B2 NiAl
functional: DFT-LDA
DOS within ~0.2 eV of E_F: 0.394 states/eV per atom
⟨v_F⟩: 7.305 10⁵ m/s
Hill shear modulus: 83.33 GPa
Hill Young's modulus E_H: 217.5 GPa
second-order elastic constant C11: 240.8 GPa
second-order elastic constant C12: 158.7 GPa
observed: shear modulus = 70 GPa (single crystal, aggregate average of measured single-crystal constants), Young's modulus = 188 GPa, C11 = 199 GPa, C12 = 143 GPa (B2, single crystal, 298 K)

AuCuSn2 in Pmma, +1.5% shear deformation between [100] and [001]
functional: DFT (PBE)
DOS within ~0.2 eV of E_F: 0.349 states/eV per atom

Hf4ZrN5 in R-3m
functional: AM05
DOS within ~0.2 eV of E_F: 0.297 states/eV per atom

L12 NbZn3
functional: DFT (PBEsol)
DOS within ~0.2 eV of E_F: 0.340 states/eV per atom
⟨v_F⟩: 5.580 10⁵ m/s
Hill shear modulus: 81.27 GPa
Hill Young's modulus E_H: 204.3 GPa
second-order elastic constant C11: 218.6 GPa
second-order elastic constant C12: 101.0 GPa

TiMoRu3Co3 in P4mm
functional: rSCAN
DOS within ~0.2 eV of E_F: 1.095 states/eV per atom

Hf4CN3 in Cmmm, +1.5% uniaxial strain along [010]
functional: DFT (PBEsol)
DOS within ~0.2 eV of E_F: 0.242 states/eV per atom
σ (uniaxial, tension positive): 7.786 GPa

Ta2PSbS2 in Cm, +2.25% shear deformation between [010] and [100]
functional: AM05
DOS within ~0.2 eV of E_F: 0.365 states/eV per atom
energy relative to the unstrained structure: 1.798 meV atom⁻¹
σ_shear: 1.387 GPa

Nb2CN in Pmmn, -1% uniaxial strain along [001]
functional: r2SCAN meta-GGA
DOS within ~0.2 eV of E_F: 0.396 states/eV per atom

ZrTi2VSi4 in Pmmm
functional: revPBE
DOS within ~0.2 eV of E_F: 0.595 states/eV per atom

Ag
functional: r2SCAN meta-GGA
DOS within ~0.2 eV of E_F: 0.258 states/eV per atom
⟨v_F⟩: 14.71 10⁵ m/s
Hill shear modulus: 29.91 GPa
Hill Young's modulus E_H: 81.89 GPa
second-order elastic constant C11: 125.4 GPa
second-order elastic constant C12: 93.65 GPa
observed: shear modulus = 30 GPa (fcc), Young's modulus = 82.7 GPa (fcc), C11 = 124 GPa (single crystal, 300 K), C12 = 92 GPa (cubic, single crystal, 298 K, adiabatic)

TaMoS3Se in P3m1, +1% (0001) biaxial strain
functional: rev-vdW-DF2
DOS within ~0.2 eV of E_F: 0.426 states/eV per atom

B2 TiCo, [111] axis strained uniaxially by -2.25%
functional: DFT-LDA
remark: doubtful
DOS within ~0.2 eV of E_F: 1.294 states/eV per atom
⟨v_F⟩: 3.391 10⁵ m/s
energy relative to the unstrained structure: 3.467 meV atom⁻¹
σ (uniaxial, tension positive): -4.160 GPa

PtPbCSn in P3m1, constrained to the GePbCSn lattice
functional: DFT (PBEsol)
DOS within ~0.2 eV of E_F: 0.551 states/eV per atom

GeSn2C2 in Imm2, at 1 GPa
functional: DFT-LDA
remark: doubtful: the average over energy may be far from the value at the Fermi level itself, and can even change the other way
DOS within ~0.2 eV of E_F: 0.296 states/eV per atom

Pb3Si2C in I-4m2
functional: DFT (PBE)
DOS within ~0.2 eV of E_F: 0.200 states/eV per atom
Hill shear modulus: 27.25 GPa
Hill Young's modulus E_H: 69.12 GPa
second-order elastic constant C11: 86.57 GPa
second-order elastic constant C12: 26.91 GPa
second-order elastic constant C13: 36.18 GPa

VSnS4, two-dimensional crystal, biaxially strained in plane by -1%
functional: DFT (PBEsol)
DOS within ~0.2 eV of E_F: 0.465 states/eV per atom
spin polarization ratio near the Fermi energy: 43.78 %
largest atomic spin magnetic moment: 0.600 Bohr magnetons
energy relative to the unstrained structure: 2.180 meV atom⁻¹
mean in-plane stress (σ_xx + σ_yy)/2 (negative in compression): -0.923 N/m